Simulation summary

vacancy-ordered double perovskite rubidium hexabromotellurate by HSE06+D3 => computed minimum direct band gap 2.77 eV
bismuth telluride chloride (BiTeCl) (P6_3mc, No. 186) by AM05 (remark: it relaxed far from the starting structure) => computed minimum direct band gap 1.82 eV; vs observed: band gap = 0.7 eV (polar hexagonal layered, optical spectroscopy)